With DFT-r2SCAN, we obtain for Li2MnSiSe4 (space group I-42m, no. 121) a highest spin moment of any atom of 4.406 Bohr magnetons.
With LAK, we obtain for AcMnTeO6 (space group P-31m, no. 162) (remark: not the ground state) a highest spin moment of any atom of 2.991 Bohr magnetons.
Calculations on vanadium tetrafluoride (space group P2_1/c, no. 14) (spins alternating (001) planes) with vdW-DF-cx yield a highest spin moment of any atom of 0.894 Bohr magnetons and a total energy referenced to the ferromagnetically initialised calculation of -2.88 meV per V atom.
With DFT-r2SCAN, we obtain for KCrF2Cl2 (space group P4/mmm) (on the lattice of KTiF2Cl2) a highest spin moment of any atom of 2.867 Bohr magnetons.
Calculations on C7H7Cl2CuN7 (space group P-1) (at 1.5 GPa) with r2SCAN+D3(BJ) yield a highest spin moment of any atom of 0.611 Bohr magnetons.
Calculations on CeGaO3 (space group Pm-3m) with DFT-r2SCAN yield a highest spin moment of any atom of 0.975 Bohr magnetons.
With DFT-HSE06, we obtain for Mo4MnGaSe8 (space group F-43m, no. 216) (-2% biaxial strain in the (111) plane) a highest spin moment of any atom of 3.565 Bohr magnetons.
With DFT-PBEsol, we obtain for Rb2NaFeBr6 (space group Immm, no. 71) (spins up-up-down) a highest spin moment of any atom of 3.760 Bohr magnetons and a ΔE vs. the FM-start solution of -20.59 meV per Fe atom.
Calculations on MnCo2B4 (space group Immm) (spins up-down-up-down) with DFT-PBEsol yield a highest spin moment of any atom of 1.388 Bohr magnetons, an energy difference ΔE with respect to the FM-initialised solution of 17.01 meV per Mn atom and an electronic density of states near the Fermi level (within about 0.4 eV) of 0.462 states/eV per atom.
With DD-r2SCANH, we obtain for CsYMnCl6 (space group P312) a highest spin moment of any atom of 4.644 Bohr magnetons.
With B1WC, we obtain for CsK2MnSe4 (space group I-42m, no. 121) (spins up-up-down) a highest spin moment of any atom of 2.428 Bohr magnetons and an energy difference ΔE with respect to the FM-initialised solution of -7.633 meV per Mn atom.
Calculations on Ba2FePtN (space group P4/mmm) (at 4 GPa) with DFT-PBEsol (remark: doubtful: differences from other cells or methods may come from unequal k-meshes, smearings or other settings) yield a highest spin moment of any atom of 1.980 Bohr magnetons.
Calculations on Ca2FeO3Cl (space group P4/nmm) with DFT-HSE06 yield a highest spin moment of any atom of 4.168 Bohr magnetons. As measured, it has an ordered moment of 3.89 μB (for Fe, at 4 K, by neutron diffraction, on a powder).
With DFT-r2SCAN, we obtain for RbLiIrF6 (space group P312, no. 149) a highest spin moment of any atom of 0.582 Bohr magnetons.
Calculations on RuF2I2 (space group Cmmm) with DFT-HSE06 (remark: not the ground state) yield a highest spin moment of any atom of 1.345 Bohr magnetons.
Calculations on LiCrTe2 (space group P-3m1) (spins up-up-down) with DFT-PBEsol yield a highest spin moment of any atom of 3.020 Bohr magnetons and a magnetic energy difference ΔE vs. the FM-start calculation of -1.972 meV per Cr atom. In experiments on LiCrTe2 (P-3m1), the ordered moment is 3.09 μB (for Cr, 1.8 K, neutron powder diffraction).